| Crystal | Space group | System | Functional | Remark | Result | expt. |
|---|---|---|---|---|---|---|
| 8H-SiC | - | - | HSE06 | - | computed least direct gap 3.85 eV | SiC (3C, F-43m): smallest direct gap = 6.0 eV (298 K) |
| Ca$_{4}$LiB$_{3}$N$_{6}$ | No. 229 | - | r2SCAN | - | shear modulus 53 GPa; Young's modulus 132 GPa | - |
| In$_{4}$NiLa(010) slab | No. 63 | without spin polarization | r2SCAN | - | work function 4.04 eV | - |
| chalcopyrite MgSiP$_{2}$ | - | carriers: electrons | HSE06 with spin-orbit coupling where it matters, at 300 K | - | density-of-states mass of the electrons in HSE06 0.35 mₑ | - |
| V2Si2O7 | P-1 | double counting: following, kelvin: 600 | r2SCAN+DMFT at 600 K | - | magnetic ions' share of the states at the poorer edge of the gap by DMFT, taken as 0 if there is no gap or a wide band sets it 90 % | - |
| LiOH | No. 129 | - | the RPA on the volume (on r2SCAN's orbitals) | - | volume by the RPA 8.97 Å³ per atom | volume = 9.08 Å³/atom (diffraction) |
| chalcopyrite SnMgAs$_{2}$ | - | - | r2SCAN | - | density 4.40 g/cm³; energy above competing phases -40 meV/atom; cohesive energy 3.09 eV/atom | - |
| 1T-CrTe2 | P-3m1 | - | r2SCAN+rVV10 | the magnetic order is undecided | magnetic moment 0.85 μB per atom | saturation moment per atom = 0.5667 μB |
| MoY$_{2}$O$_{6}$ | No. 136 | - | r2SCAN | - | bulk modulus 172 GPa | - |
| NbFeBa$_{4}$O$_{8}$ | No. 65 | - | r2SCAN+U | - | magnetic moment 0.00 μB per atom | - |
| RhCrTi$_{2}$ | No. 123 | - | r2SCAN | the magnetic order is undecided | largest atomic moment 1.62 μB; magnetisation 0.17 T; size of the spin polarisation at Fermi level 59 %; lead of parallel spins over the best other order 0.0 meV per magnetic atom | - |
| Ti6PtZn | Pm-3 | - | r2SCAN | - | volume 16.0 Å³ per atom | - |
| FeTi$_{3}$As$_{2}$ | No. 115 | - | r2SCAN | - | shear modulus 61 GPa; Young's modulus 160 GPa | - |
| Cd$_{3}$Mg$_{2}$TeS$_{4}$ | No. 36 | light: lamp, lifetime: 1, gap: HSE06, bands: semilocal | a photovoltaic cell's simulation (drift-diffusion, with HSE06's gap and AMSET on r2SCAN's bands) | - | cell efficiency under the lamp 6.5 %; open-circuit voltage under the lamp 1.33 V; short-circuit current per watt under the lamp 61 mA/W; fill factor under the lamp 80 % | - |
| FeCuLa$_{2}$O$_{6}$ | No. 14 | - | r2SCAN | - | shear modulus 75 GPa; Young's modulus 194 GPa | - |
| antiperovskite Ti3InC | Pm-3m | - | phonons alone in r2SCAN, at 300 K | - | mean free path of electrons at 300 K in r2SCAN 4.0 nm | - |
| SiAsSe | No. 12 | - | r2SCAN+rVV10 | - | bulk modulus 25 GPa | - |
| monoclinic BiSrO$_{3}$ | - | - | r2SCAN | - | volume 15.5 Å³ per atom | volume = 15.38 Å³/atom (diffraction) |
| RhMoP | No. 62 | - | r2SCAN | - | density 9.39 g/cm³; energy above competing phases 16 meV/atom; cohesive energy 5.46 eV/atom; states at Fermi level 0.34 per eV per atom | - |
| CdSiP$_{2}$ chalcopyrite(101) slab | - | - | r2SCAN+rVV10 | perhaps lowered by a distortion | surface energy 1.11 J/m² | - |
| KB6 | Pm-3m | - | r2SCAN | - | magnetic moment 0.00 μB per atom | - |
| HgAg$_{2}$TeBr$_{2}$ | No. 36 | - | HSE06 | - | computed band gap 1.84 eV | - |
| V8N | P42/mnm | (310) surface | r2SCAN | - | surface energy 2.98 J/m² | - |
| RbCO2F | Pnma | - | r2SCAN | - | density 2.76 g/cm³; energy above competing phases 7 meV/atom; cohesive energy 4.94 eV/atom | - |